Calculated properties

Within DFT (LDA), Tl3AsSe3 [R3m] (at 1 GPa) is found to have a calculated band gap of 0.00 eV. In experiments on Tl3AsSe3 (R3m) at ambient pressure, the band gap is 1.3 eV.

Ag2ZnPbTe4 [No. 121] (P = 2 GPa) was studied in DFT-PBEsol, where its volume equals 30.7 Å³/atom.

ordered Mg0.5Cd0.5O [No. 122] was studied in DFT (LDA) (remark: doubtful: it includes the strain energy of another functional's geometry), where its formation energy equals -2.04 eV/atom.

Within DFT-HSE06, AlBAs2 [No. 160] (-2% uniaxial deformation along [1-100]) is found to have a calculated band gap of 0.86 eV.

Within DFT-r2SCAN, ZrGeO4 [No. 65] (under biaxial strain of +3% in the (001) plane) is found to have a static dielectric constant of 28.4.

Within MACE-MPA-0 (machine-learned potential), ordered Hf1.5Zr0.5Mo3Cr [No. 160] is found to have a formation energy of -0.13 eV/atom.

Within SevenNet-l3i5 (machine-learned potential), MnCuGa [No. 194] (under biaxial strain of +2.4% in the (11-20) plane) is found to have a volume of 14.2 Å³/atom.

LiNbO2 [No. 160] was studied in DFT-r2SCAN, where its volume equals 9.6 Å³/atom. When LiNbO2 (P63/mmc) is measured, the volume is 9.66 Å³/atom (diffraction).

Within DFT-HSE06, Pd2Cu3 [No. 12] is found to have a lowest optical phonon at the zone centre (negative if imaginary) of 129.0 cm⁻¹.

Within MS0, Zr2InN [No. 166] is found to have a formation energy of -1.14 eV/atom.

Within HISS, Nb2Ru [P4/mmm] is found to have a volume of 16.3 Å³/atom.

NaLuS2 [No. 166] was studied in mBJ, where its calculated smallest direct gap equals 4.409 eV.

Within DFT (LDA), ordered Sc0.2Ga0.8N [No. 87] (remark: doubtful: it includes the strain energy of another functional's geometry) is found to have a formation energy of -0.73 eV/atom.

Sn2Si [P3m1] was studied in PET-MAD-S 1.6 (machine-learned potential), where its volume equals 30.0 Å³/atom.

Within DFT-PBEsol, Zr3Cu2AuAl3 [No. 189] (remark: doubtful) is found to have a resistivity from phonons at 300 K (in the basal plane) of 126.9 μΩ cm, a resistivity from phonons at 300 K (along c) of 113.9 μΩ cm, an electron-phonon coupling constant λ of 0.409 and an electrons' mean free path at 300 K of 5.213 nm.

Mg6TiO8 [No. 225] (ε = +1.5% along [001], all other strain components zero) was studied in DSH, where its calculated smallest direct gap equals 7.738 eV.

Within DFT-PBEsol, RbAlSi [No. 194] (remark: doubtful: the gap is so narrow that the bands may be inverted) is found to have a hole mass (harmonic mean over directions) of 0.226 m_e.

Within DFT-PBEsol, Cd2HgZn3S6 [No. 156] is found to have a hole mass (harmonic mean over directions) of 0.378 m_e, a shear modulus (Hill average) of 23.14 GPa, a Young's modulus (Hill average) of 62.28 GPa, an elastic constant C11 of 95.81 GPa and an elastic constant C12 of 52.17 GPa.

BC8 Si (P = 2 GPa) was studied in DFT-PBEsol (remark: doubtful: two programs disagree under PBEsol), where its mean linear thermal expansion coefficient at 300 K equals -2.337 10⁻⁶/K. When Si (phase not stated) at ambient pressure is measured, the linear thermal expansion coefficient is 2.6 10⁻⁶/K (substrate, simulation input).

Nb6BiSb [Pm-3] was studied in DFT-PBEsol, where its longitudinal speed of sound in a polycrystal equals 5.376 km/s, its transverse speed of sound in a polycrystal equals 2.856 km/s and its elastic Debye temperature equals 360.5 K.

Within PET-OMAD-S (machine-learned potential), CsNa2BN2 [No. 139] is found to have a lowest optical phonon at the zone centre (negative if imaginary) of 97.95 cm⁻¹, a mean lattice thermal conductivity at 300 K of 1.985 W/(m K), a lattice thermal conductivity across the c axis at 300 K of 2.348 W/(m K), a lattice thermal conductivity along the c axis at 300 K of 1.259 W/(m K) and a mean lattice thermal conductivity at 300 K with a single isotope of each element of 1.984 W/(m K).

Within PET-MAD-S 1.6 (machine-learned potential), TaNbTi2C3 [R3m] (remark: without LO-TO splitting) is found to have a highest zone-center phonon frequency of 692 cm-1.

Within DFT-HSE06, Sr4O2SBr2 [No. 12] is found to have a calculated band gap of 3.55 eV.

Within PET-MAD-S 1.6+D3(BJ) (machine-learned potential), GeSiN2O [No. 8] is found to have a mean lattice thermal conductivity at 300 K of 69.75 W/(m K) and a mean lattice thermal conductivity at 300 K with a single isotope of each element of 75.05 W/(m K).